Simulation summary

Compound & Symmetry & Case & experiment & Functional & Result \\
\hline
NaLaO$_2$ (sodium lanthanum oxide) & I4$_1$/amd & (110) surface, 6.8 Å film & - & HSEsol & E$_{vac}$ − E$_{VBM}$ 4.6 eV \\
CaZnF4 & Cmmm & (010) surface, 7.1 Å film & - & vdW-DF-cx & surface energy σ 0.6 J/m² \\
bcc iron & Im-3m & (001) surface, 21.2 Å film & work function 4.67 eV ((001) face) & GGA-PBE & WF 3.9 eV \\
Li$_2$IrGa & F-43m & - & - & GGA-PBEsol & lattice constant a 5.921 Å; ρ$_{calc}$ 8.824 g/cc; ⟨d$_{NN}$⟩ 2.564 Å; smallest interatomic separation 2.564 Å \\